{"formula": "ScZrTaB6", "sg": "P6mm, #183", "xc": "r2SCAN", "heat of formation [eV per atom]": -0.96}
{"formula": "MnO(OH)", "sg": "Cm, #8", "xc": "r²SCAN+U+rVV10", "heat of formation [eV per atom]": -1.66, "expt.": "MnO(OH) (monoclinic, P21/c): formation enthalpy = -577 kJ/mol (298 K)"}
{"formula": "LaAl3", "sg": "Pm-3m, #221", "xc": "r2SCAN", "heat of formation [eV per atom]": -0.29, "expt.": "LaAl3 (P63/mmc): formation enthalpy = -176 kJ/mol (powder, direct calorimetry)"}
{"formula": "BaSrCo2O5", "sg": "P4/mbm, #127", "xc": "PBE+U", "heat of formation [eV per atom]": -2.03}
{"formula": "MgP2O6", "sg": "I-42m, #121", "xc": "r2SCAN", "heat of formation [eV per atom]": -2.54}
{"formula": "AgI", "sg": "P3m1", "xc": "HSEsol", "heat of formation [eV per atom]": -0.32, "expt.": "AgI (phase not stated): formation enthalpy = -61.84 kJ/mol (298 K)"}
{"formula": "ordered W0.5Mo0.5F3", "sg": "P4/mmm, #123", "xc": "r²SCAN+U", "heat of formation [eV per atom]": -2.62}
{"formula": "GdLuS3", "sg": "Pnma, #62", "xc": "r2SCAN", "heat of formation [eV per atom]": -2.33}